Calculated properties

We ran PBE on monoclinic Cs2HfTe3 (C2/c) (NSP calculation) and found that its average volume per atom is 46.6 Å3/atom.
When tetragonal MgMn2O4 is calculated with r²SCAN, the average volume per atom is 10.8 Å3/atom. In experiments on MgMn2O4 (I41/amd), the volume is 10.88 Å³/atom (diffraction).
When monoclinic Ba4Nb2O9 (Cm) is calculated with r²SCAN, the average volume per atom is 17.4 Å3/atom.
We ran r²SCAN on rock-salt LaTe (Fm-3m) and found that its average volume per atom is 34.2 Å3/atom. In experiments on it, the volume is 33.11 Å³/atom (diffraction).
We ran PBE on hexagonal ZrNiGe (P6_3mc) and found that its average volume per atom is 16.1 Å3/atom.
We ran PBE on tetragonal BaAl2Te4 (P4/nbm) and found that its average volume per atom is 36.3 Å3/atom. Experiment gives it a volume of 34.77 Å³/atom (diffraction).
When KTiO2F (P4/mmm) is calculated with r²SCAN, the average volume per atom is 12.2 Å3/atom.
When rhombohedral SnGeTe2 (R3m) is calculated with r2SCAN+rVV10, the average volume per atom is 29.5 Å3/atom.
When rhombohedral Hg4MnSe5 (R3m) is calculated with r2SCAN+rVV10, the average volume per atom is 28.1 Å3/atom.
We ran r2SCAN+rVV10 on Cu2ZnTcO6 (P-1) and found that its average volume per atom is 11.2 Å3/atom.
When defect chalcopyrite CdAl2Se4 (I-4) is calculated with r2SCAN+rVV10, the average volume per atom is 25.5 Å3/atom. When it is measured, the volume is 25.20 Å³/atom (diffraction).
When triclinic Cs9Ni8O17 (P-1) is calculated with r²SCAN, the average volume per atom is 22.4 Å3/atom.